Computed values

Crystal & Symmetry & Case & Method & Remark & Result & experiment \\
\hline
intermetallic MgTaIr$_2$ & P4/mmm & - & DFT (r2SCAN) & - & lattice parameter a 3.003 Å; unit-cell parameter c 6.921 Å; theoretical density 15.69 g/cm³; average nearest-neighbor distance 2.727 Å & - \\
rhombohedral BaTiO$_3$ & - & - & DFT-PBEsol & - & volume 13 Å³ per atom & volume 12.84 Å³/atom (diffraction) \\
calcium nickel fluoride (CaNiF$_6$) & R$\bar{3}$ & uniaxial strain ε = +4.5% along [1$\bar{1}$00] & AM05 & - & volume 14 Å³ per atom & - \\
gadolinium copper oxide (GdCuO$_2$) & R$\bar{3}$m & - & DFT-PBEsol & - & magnetic moment per atom 1.8 Bohr magnetons per atom & - \\
potassium sodium silver fluoride (K$_2$NaAgF$_6$) & Fm$\bar{3}$m & in the unit cell of K$_2$NaCuF$_6$ & DFT-PBEsol & doubtful: a missing or small moment may come from starting with too little spin, or none & computed bandgap energy 0.0 eV & - \\
platinum silicide (Pt$_2$Si) & P$\bar{6}$2m & - & rMS-RPBEl & - & N(E) within ~0.2 eV of E$_F$ 0.196 states/eV per atom & - \\
WC-type RuB & - & - & DFT (r2SCAN) & - & lattice parameter a 2.859 Å; unit-cell parameter c 2.847 Å; theoretical density 9.216 g/cm³; average nearest-neighbor distance 2.180 Å; min. NN distance for Ru 2.180 Å & a = 2.851, c = 2.855 Å (experimental value quoted from the source's ref. 10) \\
VGa & Cmmm & - & LAK & - & N(E) within ~0.2 eV of E$_F$ 0.680 states/eV per atom; ⟨v$_F$⟩ 4.095 10⁵ m/s & - \\
TaAl2 & Cmcm & - & DFT-PBEsol & - & N(E) within ~0.2 eV of E$_F$ 0.335 states/eV per atom & - \\
anatase-type ZrO2 & I41/amd & - & hybrid DFT (HSE06) & - & computed lowest direct bandgap 5.797 eV & ZrO2 (monoclinic, P21/c): smallest direct gap 5.3 eV (electron energy loss spectroscopy) \\
TiNbO4 & I-4m2 & -2% uniaxial strain along [001] & SevenNet-0 (machine-learned potential) & - & lowest q = 0 optical phonon frequency ν$_{opt}$ (minus sign if imaginary) 75.79 cm^-1 & - \\
In4PTe3 & Pm-3m & - & DFT (LDA) & - & N(E) within ~0.4 eV of E$_F$ 0.311 states/eV per atom; Hill-averaged shear modulus G$_H$ 25.44 GPa; isotropic Young's modulus in the Voigt–Reuss–Hill (VRH) scheme 66.74 GPa; highest Gamma-point phonon wavenumber of the calculated cell 153.7 cm^-1; polycrystalline Poisson's ratio ν (Hill average) 0.311; polycrystalline longitudinal sound velocity 3.677 km s⁻¹ & - \\
intermetallic TiRhPtAl & I$\bar{4}$m2 & - & DFT (r2SCAN) & - & volume 14 Å³ per atom & - \\
Sr2YS3 & P-3m1 & - & DFT (r2SCAN) & - & resistivity ρ at 300 K 39 μΩ-cm & - \\
1T-ZrTe$_2$ & - & - & HISS+SOC & - & computed bandgap energy 0.0 eV & - \\
scandium hafnium niobium oxide (ScHfNbO$_6$) & P$\bar{3}$1c & - & WC & doubtful: it includes the strain energy of another functional's geometry & E$_f$ -3.2 eV atom⁻¹ & - \\
enargite-type Cu$_3$PS$_4$ & - & +0.8% equibiaxial strain in (001) & DFT (r2SCAN) & without LO-TO splitting & highest-frequency Γ mode without LO–TO splitting 491 cm^-1 & unstrained Cu3PS4 (Pmn21): highest zone-centre phonon 539 cm⁻¹ (298 K, A' mode, IR and Raman) \\
MgZnCdBeSe4 & I-4 & - & DFT-PBEsol & - & computed bandgap energy 1.8 eV & - \\
La$_2$Pd$_2$PSbO$_2$ & P4mm & in the unit cell of La$_2$Pd$_2$PAsO$_2$ & SevenNet-0 (machine-learned potential) & doubtful: it relaxed to a cell whose proportions differ from the given one's by over 8%; without LO-TO splitting & highest-frequency Γ mode without LO–TO splitting 427 cm^-1 & - \\
cadmium lead fluoride (CdPbF$_6$) & R$\bar{3}$ & in the unit cell of ZnPbF$_6$ & DFT (r2SCAN) & - & computed bandgap energy 3.1 eV & - \\
magnesium yttrium carbide (MgY$_3$C) & Pm$\bar{3}$m & - & SevenNet-0 (machine-learned potential) & - & lowest q = 0 optical phonon frequency ν$_{opt}$ (minus sign if imaginary) 96.15 cm^-1 & - \\
KNaPH & P3m1 & - & DFT (LDA) & doubtful & one-third of the trace of the high-frequency dielectric tensor 5.126; orientationally averaged refractive index in the long-wavelength limit 2.264 & - \\
BaTeWO6 & P3 & - & PET-OMAD-S+D3(BJ) (machine-learned potential) & without LO-TO splitting & highest-frequency Γ mode without LO–TO splitting 838 cm^-1 & - \\
CsSrCO$_3$F & P$\bar{6}$m2 & - & DD-RSH-CAM & - & computed lowest direct bandgap 9.076 eV & - \\
YTi2N3 & I4/mmm & - & DFT (r2SCAN) & - & N(E) within ~0.2 eV of E$_F$ 0.403 states/eV per atom & - \\
SiO2 & P21/c & -2.4% biaxial strain in the (001) plane & non-SCC DFTB (tight binding) & - & elastic strain energy 1.503 meV per atom; average of the two in-plane principal stresses (tension taken as positive) -0.913 GPa & - \\
Cs$_4$HCl$_2$Br & P2/m & - & DFT-PBEsol & - & lowest q = 0 optical phonon frequency ν$_{opt}$ (minus sign if imaginary) 26.94 cm^-1; one-third of the trace of the high-frequency dielectric tensor 2.662; orientationally averaged refractive index in the long-wavelength limit 1.632 & - \\
CuGa$_2$AsS$_2$ & I$\bar{4}$m2 & uniaxial strain ε = +2% along [100] & hybrid DFT (HSE06) & - & lowest q = 0 optical phonon frequency ν$_{opt}$ (minus sign if imaginary) 73.90 cm^-1 & - \\
YSc2InN4 & Cmmm & - & WC & - & computed bandgap energy 0.7 eV & - \\
Ba3CaSe4 & P4/mmm & -1.5% uniaxial strain along [110] & RS-DDH & - & computed bandgap energy 3.1 eV & - \\
intermetallic Sc$_3$Cu$_2$Al & P4/mmm & in the unit cell of Ti$_3$Cu$_2$Al & DFT (r2SCAN) & - & product of resistivity and electron mean free path along the c direction 8.032 10⁻¹⁶ Ω m² & - \\
intermetallic TiNbFe & Imma & - & hybrid DFT (HSE06) & without LO-TO splitting & highest-frequency Γ mode without LO–TO splitting 357 cm^-1 & - \\